[DFT (PBEsol)] KSrI3 in Cmcm, No. 63, pressurized to 4 GPa: cell volume per atom = 36 Å³/atom
[MACE-MPA-0 (machine-learned potential)] CaCdO2 in Pnma, No. 62: cell volume per atom = 14 Å³/atom
[EAM (force field)] Pt8Pd3Au in C2/m, No. 12: cell volume per atom = 15 Å³/atom
[mBEEF] K2NaSb in F-43m, No. 216: cell volume per atom = 33 Å³/atom
[PET-OMAD-S (machine-learned potential)] GaAl2BAs4 in Amm2, No. 38: cell volume per atom = 20 Å³/atom
[r2SCAN meta-GGA] TaNbMoP3 in R3, No. 146: cell volume per atom = 15 Å³/atom
[DFT (PBEsol)] AgMg2AlTe4 in I-42m, No. 121, pressurized to 1.5 GPa: cell volume per atom = 31 Å³/atom
[DFT-LDA] B2NP in Pmc21, +2.4% biaxial strain in the (001) plane: cell volume per atom = 9 Å³/atom
[DFT-LDA] Ag2CdSiSe4 in I-42m, No. 121: cell volume per atom = 24 Å³/atom
[PBEsol+D3(BJ)] RbKBr2F2 in Cmcm, No. 63, -1.5% equibiaxial strain in (100): cell volume per atom = 23 Å³/atom
[r2SCAN meta-GGA] 9R-barium ruthenate in R-3m, No. 166, uniaxially strained by -1.2% along [11-20]: cell volume per atom = 14 Å³/atom; vs measured: unstrained BaRuO3 (R-3m): volume = 13.78 Å³/atom (diffraction)
[PET-OMat-S+D3(BJ) (machine-learned potential)] half-Heusler TiCoAs, pressurized to 16 GPa: cell volume per atom = 13 Å³/atom
[r2SCAN meta-GGA] Ag3GaP2O8 in C2/m, No. 12: cell volume per atom = 12 Å³/atom
[DFT (PBEsol)] NaPt2Se3 in R-3m, No. 166: cell volume per atom = 23 Å³/atom
[optB88-vdW] C54 titanium digermanide: cell volume per atom = 17 Å³/atom; vs measured: volume = 15.97 Å³/atom (diffraction)
[PET-OMat-S+D3(BJ) (machine-learned potential)] ordered HgTe0.5Se0.5 in Pmn21, No. 31: cell volume per atom = 30 Å³/atom
[r2SCAN meta-GGA] Ga5PAsSb3 in Imm2, No. 44: cell volume per atom = 26 Å³/atom
[DFT-LDA] In3Ga5Se5S3 in P3m1, -0.75% biaxial strain in the (0001) plane: cell volume per atom = 24 Å³/atom
[PET-OMAD-S (machine-learned potential)] fergusonite lanthanum niobate in C2/c, No. 15, -2.4% equibiaxial strain in (001): cell volume per atom = 14 Å³/atom; vs measured: unstrained LaNbO4 (C2/c): volume = 13.95 Å³/atom (diffraction)
[DFT (PBEsol)] gallium tantalate in Cmmm, No. 65: cell volume per atom = 11 Å³/atom
[PBEsol+D3(BJ)] ordered BeS0.5Se0.5 in P-4m2, No. 115, uniaxially strained by +1.6% along [110]: cell volume per atom = 15 Å³/atom
[PET-OMat-S (machine-learned potential)] Pt6AuBi in Fm-3m, No. 225: cell volume per atom = 17 Å³/atom
[r2SCAN meta-GGA] In3GaAl2N6 in P3m1, No. 156: cell volume per atom = 13 Å³/atom
[PBEsol+D3(BJ)] calcium orthostannate in Pbam, No. 55: cell volume per atom = 13 Å³/atom; vs measured: volume = 13.02 Å³/atom (diffraction)
[SevenNet-0 (machine-learned potential)] Ta4Co7Rh in P-1: cell volume per atom = 13 Å³/atom
[r2SCAN meta-GGA] BaGeAs2O8 in C2/m, No. 12, -1% equibiaxial strain in (001): cell volume per atom = 14 Å³/atom
[r2SCAN meta-GGA] Sc3Zn2Ge in P-3m1, No. 164: cell volume per atom = 18 Å³/atom
[HSE06 hybrid DFT] RhGaS in Pmn21, No. 31, uniaxially strained by +2% along [010]: cell volume per atom = 16 Å³/atom
[r2SCAN meta-GGA] indium monosulfide in Pnnm, No. 58: cell volume per atom = 25 Å³/atom; vs measured: volume = 23.29 Å³/atom (diffraction)
[HSE06 hybrid DFT] SrAl2S2Se2 in Cccm, No. 66: cell volume per atom = 25 Å³/atom
[MS0] SrZrAu2 in P4/mmm, No. 123: cell volume per atom = 23 Å³/atom
[PET-MAD-S 1.6 (machine-learned potential)] MgCd3SeTe3 in Pmm2, No. 25: cell volume per atom = 33 Å³/atom